Q: What does GGA-PBEsol give for Al4Sb3As (space group P-43m) (remark: without LO-TO splitting)?
A: The highest zone-center phonon frequency is 349 cm⁻¹.

Task: estimate the PET-OMAD-S+D3(BJ) (machine-learned potential) result for BaPbTi<sub>2</sub>O<sub>6</sub> (space group Fm-3m, No. 225) (remark: without LO-TO splitting).
Answer: highest zone-center phonon frequency 781 cm⁻¹

Task: estimate the r²SCAN result for ScAlO3 (space group R-3) (remark: without LO-TO splitting).
Answer: highest zone-center phonon frequency 709 cm⁻¹

Q: What does PET-MAD-S 1.6 (machine-learned potential) give for Cd3ZnSe4 (space group Cmmm) (remark: without LO-TO splitting)?
A: The highest zone-center phonon frequency is 233 cm⁻¹.

Task: estimate the GGA-PBE result for MnCo<sub>2</sub> (space group P-3m1, No. 164) (remark: without LO-TO splitting).
Answer: highest zone-center phonon frequency 304 cm⁻¹

Q: What does GGA-PBE give for BaSrOS (space group P4/mmm, No. 123) (remark: without LO-TO splitting)?
A: The highest zone-center phonon frequency is 231 cm⁻¹.

Task: estimate the MACE-MPA-0 (machine-learned potential) result for YSc<sub>2</sub>Ga<sub>2</sub>N<sub>5</sub> (space group R3m, No. 160) (remark: without LO-TO splitting).
Answer: highest zone-center phonon frequency 581 cm⁻¹

Task: estimate the SevenNet-l3i5 (machine-learned potential) result for W<sub>2</sub>TiRuO<sub>8</sub> (space group P2/m, No. 10) (remark: doubtful: it relaxed to a cell whose proportions differ from the given one's by over 8%; without LO-TO splitting).
Answer: highest zone-center phonon frequency 579 cm⁻¹

Task: estimate the GGA-PBE result for a sheet of MnBr2 (remark: without LO-TO splitting).
Answer: highest zone-center phonon frequency 219 cm⁻¹

Task: estimate the r²SCAN result for calcium iodide (CaI<sub>2</sub>) (space group Pnnm, No. 58) (remark: without LO-TO splitting).
Answer: highest zone-center phonon frequency 191 cm⁻¹

Task: estimate the PET-OMat-S (machine-learned potential) result for InGaSb<sub>2</sub> (space group P3m1, No. 156) (remark: without LO-TO splitting).
Answer: highest zone-center phonon frequency 190 cm⁻¹

Q: What does SevenNet-0 (machine-learned potential) give for NbNF (space group Pmn2<sub>1</sub>, No. 31) (remark: without LO-TO splitting)?
A: The highest zone-center phonon frequency is 694 cm⁻¹.

Q: What does MACE-MPA-0 (machine-learned potential) give for Ba<sub>3</sub>HfSn<sub>2</sub>O<sub>9</sub> (space group Cmmm, No. 65) (remark: without LO-TO splitting)?
A: The highest zone-center phonon frequency is 690 cm⁻¹.

Task: estimate the r²SCAN result for rutile SnO2 (space group P42/mnm) (remark: without LO-TO splitting).
Answer: highest zone-center phonon frequency 763 cm⁻¹
When it is measured, the highest zone-centre phonon is 776 cm⁻¹ (rutile, single crystal, B2g, Raman).

Task: estimate the GGA-PBEsol result for RuNi (space group P4/mmm, No. 123) (same cell size and shape as RuIr) (remark: without LO-TO splitting).
Answer: highest zone-center phonon frequency 142 cm⁻¹

Q: What does PBE+D3(BJ) give for trigonal ordered GaTe0.25Se0.25S0.5 (space group P3m1) (remark: without LO-TO splitting)?
A: The highest zone-center phonon frequency is 325 cm⁻¹.

Q: What does LDA give for lithium metasilicate (Li<sub>2</sub>SiO<sub>3</sub>) (space group Cmc2<sub>1</sub>, No. 36) (ε<sub>biax</sub> = -0.8% in the (100) plane) (remark: without LO-TO splitting)?
A: The highest zone-center phonon frequency is 1037 cm⁻¹.

Task: estimate the MACE-MPA-0 (machine-learned potential) result for trigonal barium disilicide (space group P-3m1, No. 164) (remark: without LO-TO splitting).
Answer: highest zone-center phonon frequency 346 cm⁻¹
Experiment gives BaSi2 (orthorhombic, Pnma) a highest zone-centre phonon of 486 cm⁻¹ (film, Raman microscopy).

Q: What does GGA-PBEsol give for CuSnP<sub>2</sub> (space group I-42d, No. 122) (remark: without LO-TO splitting)?
A: The highest zone-center phonon frequency is 336 cm⁻¹.

Q: What does GGA-PBE give for Mg<sub>2</sub>SnGeO<sub>6</sub> (space group R3, No. 146) (remark: without LO-TO splitting)?
A: The highest zone-center phonon frequency is 635 cm⁻¹.

Task: estimate the PET-OMat-S (machine-learned potential) result for AlWCo<sub>6</sub> (space group P4/mmm, No. 123) (remark: without LO-TO splitting).
Answer: highest zone-center phonon frequency 335 cm⁻¹

Task: estimate the WC result for PbCd<sub>2</sub>SSe<sub>2</sub> (space group P-3m1, No. 164) ((0001) biaxial strain, ε<sub>∥</sub> = +3.6%, ε<sub>⊥</sub> = 0) (remark: without LO-TO splitting).
Answer: highest zone-center phonon frequency 193 cm⁻¹

Q: What does CHGNet 0.3.0 (machine-learned potential) give for BaPd<sub>2</sub>P<sub>2</sub> (space group P4/mmm, No. 123) (at 1 GPa) (remark: without LO-TO splitting)?
A: The highest zone-center phonon frequency is 287 cm⁻¹.

Task: estimate the SevenNet-l3i5 (machine-learned potential) result for Pd<sub>2</sub>Ni<sub>2</sub>GeSi<sub>3</sub> (space group Pm, No. 6) (remark: without LO-TO splitting).
Answer: highest zone-center phonon frequency 351 cm⁻¹